Computed values

Within PBEsol, trigonal MgTiTe2 (space group P-3m1) is found to have a volume of 24 Å^3/atom.

orthorhombic BaIr3ZnAl4 (space group Cmcm) was studied in PBEsol, where its magnetic moment equals 0.0 μB/atom.

Within PBE, cubic thulium phosphide (TmP) (space group Fm-3m) is found to have a modulus of rigidity of 65 GPa and a modulus of elasticity of 156 GPa.

cubic Ac2CoTiO6 (space group Fm-3m) was studied in r²SCAN+U, where its calculated minimum direct band gap equals 2.68 eV.

rhombohedral Li4NbSe2Cl3 (space group R3m) was studied in vdW-DF-cx, where its ΔHf equals -1.6 eV/atom.

Within r²SCAN+rVV10, rhombohedral potassium tin tribromide (KSnBr3) (space group R3c) is found to have a calculated Eg of 2.4 eV.

Within r2SCAN, monoclinic Zr2NiP (space group P2_1/m) is found to have a volume of 18 Å^3/atom.

cubic Sr3PCl3 (space group Pm-3m) was studied in HSE06, where its calculated Eg equals 2.5 eV.

Within r²SCAN+rVV10, tetragonal AgTeI (space group P4_1) is found to have a volume of 34 Å^3/atom.

monoclinic Na3Cu2As2 (space group Pm) was studied in HSE06, where its calculated Eg equals 0.0 eV.

IrVO4 (space group I41md) was studied in r²SCAN+rVV10, where its calculated Eg equals 0.1 eV.

Within r2SCAN, tetragonal SrAu2Sn2 (space group I4/mmm) is found to have a ρ_calc of 9.33 g/cm^3, a formation energy ΔEcp relative to the most competing phases of 40 meV atom⁻¹, a cohesive energy (E_coh) of 3.58 eV/atom and a density of states at the Fermi energy of 0.33 per eV per atom.

Within HSE06, trigonal Cs2RbAu3 (space group P-3m1) is found to have a calculated minimum direct band gap of 1.80 eV.

Within r2SCAN, PuAsS (space group P4/nmm) is found to have a volume of 21 Å^3/atom.

Within r2SCAN, orthorhombic Rb2SnAs2 (space group Ibam) is found to have a ρ_calc of 3.96 g/cm^3, a formation energy ΔEcp relative to the most competing phases of -32 meV atom⁻¹ and a cohesive energy (E_coh) of 2.65 eV/atom.

Within DD-RSH-CAM with spin-orbit coupling, AsSeI (space group P3m1) is found to have a calculated Eg of 1.4 eV.

inverse spinel magnesium orthostannate (space group Imma) was studied in G0W0@r²SCAN, before the exciton, where its calculated G₀W₀ quasiparticle gap (excitonic effects neglected) equals 5.49 eV.

CdI2-type hafnium disulfide was studied in vdW-DF3-opt2, where its magnetic moment equals 0.0 μB/atom.

Within r²SCAN+U+rVV10, monoclinic ZrMoBr2Cl6 (space group P2) is found to have a largest atomic magnetic moment of 1.36 μ_B, a saturation magnetic polarisation Js of 0.00 T and a FM stabilisation energy against the most favourable competing order of -1.3 meV per magnetic atom.

Within r²SCAN+rVV10, BaAg2SnTe4 (space group I222) is found to have a K0 of 28 GPa.

Within r2SCAN, orthorhombic La4BiO4Br (space group Cmmm) is found to have a ΔHf of -3.2 eV/atom.

tetragonal cobalt metavanadate (CoV2O6) (space group I4/mmm) was studied in r²SCAN+U, where its ΔHf equals -2.1 eV/atom.

Within r²SCANh, rhombohedral Ac2SeF4 (space group R3m) is found to have a ΔHf of -4.1 eV/atom.

Within PBE, Na2CN2 (space group C2/m) is found to have a calculated Eg of 2.9 eV.

monoclinic K4ScCr2F12 (space group Cm) was studied in r²SCAN+U, where its calculated minimum direct band gap equals 2.25 eV.

tetragonal LiAuI2 (space group P4_222) was studied in r²SCAN+rVV10, where its ρ_calc equals 5.77 g/cm^3 and its cohesive energy (E_coh) equals 2.73 eV/atom.

Within HSE06+D3, rhombohedral yttrium bromide (YBr3) (space group R-3) is found to have a ΔHf of -2.1 eV/atom. When it is measured, the formation enthalpy is -845.6 kJ/mol, or -2.191 eV/atom (298 K, solution calorimetry in 4 N HX).

Within r²SCAN+rVV10, tetragonal Cd2PoTe (space group I-42d) is found to have a calculated minimum direct band gap of 0.51 eV.

Within PBE, Mg4PdO5 (space group C2/m) is found to have a ΔHf of -2.2 eV/atom.

monoclinic K3Cu8Se6 (space group C2/m) was studied in r2SCAN, where its ΔHf equals -0.6 eV/atom.

tetragonal AgHg2AlSe4 (space group I-42m) was studied in r²SCAN+rVV10, where its ρ_calc equals 6.66 g/cm^3, its formation energy ΔEcp relative to the most competing phases equals 17 meV atom⁻¹ and its cohesive energy (E_coh) equals 2.87 eV/atom.

monoclinic Ra2LaBiO6 (space group C2/m) was studied in HSE06, where its ΔHf equals -2.3 eV/atom.